NiSi3P4 (I-42m), biaxially strained by -1.5% in the (001) plane by DFT-LDA -> computed band gap 0.21 eV
griceite (LiF), at 20 GPa by PBE0 -> computed band gap 14.32 eV [experiment: LiF (rock salt, Fm-3m) at ambient pressure: band gap = 13.7 eV (mostly low-temperature values)]
CdPbSe2 (P-4m2) by r²SCAN -> computed band gap 1.06 eV
Sn5Si3 (P-43m) by HSEsol -> computed band gap 0.35 eV
B3 BeSe, +2.4% uniaxial deformation along [110] by B3LYP -> computed band gap 3.97 eV [experiment: unstrained BeSe (F-43m): band gap = 4.0 eV]
AlBN2 (P3m1) by HSE06@PBE -> computed band gap 5.56 eV
Ti (Fm-3m), -0.8% biaxial strain in the (111) plane by GGA-PBEsol -> computed band gap 0.00 eV [experiment: unstrained Ti (P63/mmc): band gap = 0 eV (a metal, no gap)]
α′-Ag3In (Pm-3m) by RPBE -> computed band gap 0.00 eV
tetragonal PbTiO3 (P4mm), at 5 GPa by GW (G0W0@PBE) -> computed band gap 3.26 eV
CdHgS2 (R3m) by mBJ -> computed band gap 1.40 eV
Cd3HgS4 (P-4m2) by PBEsol0 -> computed band gap 2.04 eV
NiRu (R-3m), with the lattice vectors of NiCu by optB88-vdW -> computed band gap 0.00 eV
NbWMo2 (Fm-3m) by LAK -> computed band gap 0.00 eV
CdSnS2 (P3m1), with the lattice vectors of CdZnS2 by GGA-PBEsol -> computed band gap 0.00 eV
rock-salt NaCl (Fm-3m), +1.5% biaxial strain in the (001) plane, other dimensions held by DFT-LDA -> computed band gap 5.03 eV [experiment: unstrained NaCl (NaCl type, Fm-3m): band gap = 8.5 eV]
CdZnSe2 (P-4m2) by HSE06@PBE -> computed band gap 1.64 eV [experiment: CdZnSe2 (alloy, F-43m): band gap = 2.1 eV (experimental value quoted from Adachi's 2009 compilation)]